Calculated properties

With PET-MAD-S 1.6 (machine-learned potential), we obtain for ordered Ga0.8Al0.2Sb (space group R3m, no. 160) a bulk elastic modulus of 49 GPa.
Calculations on MgCdPb2O4 (space group I4mm) (+0.8% biaxial strain in the (001) plane) with rVV10 yield a theoretical band-gap energy of 0.22 eV.
With DFT-PBEsol, we obtain for ordered SnS0.125Te0.875 (space group Pmmm, no. 47) a crystallographic density D_x of 6.463 g/cm³, a ⟨d_NN⟩ of 3.061 Å, a lattice parameter a of 4.387 Å, a b-axis length of 8.810 Å, a lattice constant c of 12.46 Å and a mean distance between the tin site and the 6 closest atoms of 3.112 Å.
Calculations on Cu2O (space group Pn-3m, no. 224) (+1.5% uniaxial strain along [001]) with PBE+D3(BJ) yield an elastic strain energy of 0.172 meV/atom and a uniaxial stress (+ tensile, − compressive) of 0.314 GPa.
With DFT-PBE, we obtain for monoclinic ZrO2 (space group P21/c) (+1.6% biaxial strain in the (100) plane) a lattice parameter a of 5.131 Å, a b-axis length of 5.328 Å, a lattice constant c of 5.466 Å, a crystallographic density D_x of 5.556 g/cm³, a ⟨d_NN⟩ of 2.100 Å and a min. Zr–1NN distance of 2.065 Å. Experimentally, ZrO2 (P21/c) has a = 5.151, b = 5.212, c = 5.317 Å (high-resolution neutron powder diffraction, on the paper's own axes). Experimentally, unstrained ZrO2 (monoclinic, P21/c) has a density of 5.82 g/cm³.
Calculations on Hf2MnCuF11 (space group C2/m, no. 12) with DFT-r2SCAN yield a net magnetic moment μ of 0.33 μB/atom.
Calculations on CdY2S4 thiospinel (+3% biaxial strain in the (001) plane, other dimensions held) with GLLB-SC yield a harmonic mean of the directional hole effective masses of 0.826 m_e.
With Stillinger-Weber (force field), we obtain for ordered CdS0.2Te0.8 (space group R3m, no. 160) a volume per atom of 32.0 Å3/atom.
Calculations on Pd2LaP2 (space group I4/mmm, no. 139) with PET-OMat-S (machine-learned potential) yield a lowest zone-center optical phonon frequency (negative if imaginary) of 75.65 cm⁻¹.
With SevenNet-0 (machine-learned potential), we obtain for rock salt TiC a bulk elastic modulus of 272 GPa. In the lab, TiC (Fm-3m) shows a bulk modulus of 242 GPa (cubic, polycrystal, 293 K).
Calculations on SnSSe (space group P63mc, no. 186) (+1.6% biaxial strain in the (0001) plane) with PBE+D3(BJ) yield an elastic strain energy of 4.738 meV/atom and a ⟨σ_∥⟩ (tension positive) of 1.941 GPa.
Calculations on ZnSrSeTe (space group R3m, no. 160) with HSE06@PBE yield a theoretical band-gap energy of 1.75 eV.
Calculations on TaSiC2 (space group P3m1) (+0.5% biaxial strain in the (0001) plane) with DFT-PBE yield a volume per atom of 12.5 Å3/atom.
Calculations on Sn2Zn3Pt3 (space group Pmm2, no. 25) (-2% uniaxial strain along [100]) with DFT-r2SCAN yield a lattice parameter a of 4.711 Å, a b-axis length of 6.090 Å, a lattice constant c of 4.643 Å, a crystallographic density D_x of 12.70 g/cm³, a ⟨d_NN⟩ of 2.656 Å and a min. Sn–1NN distance of 2.677 Å.
With vdW-DF-C09, we obtain for AlGaCu2O4 (space group P-3m1, no. 164) (remark: doubtful) a harmonic mean of the directional hole effective masses of 4.629 m_e.
Calculations on CoCuAl2 (space group P2/m) with MACE-MPA-0 (machine-learned potential) yield a shear modulus (VRH average) of 57.95 GPa, an isotropic Young's modulus in the Voigt–Reuss–Hill (VRH) scheme of 151.3 GPa, a Poisson's ratio from the Hill-averaged bulk and shear moduli of 0.306, a polycrystalline longitudinal elastic wave velocity v_l of 6.029 km s⁻¹, a v_t (polycrystal) of 3.189 km s⁻¹ and an elastic Debye temperature θ_D of 453.1 K.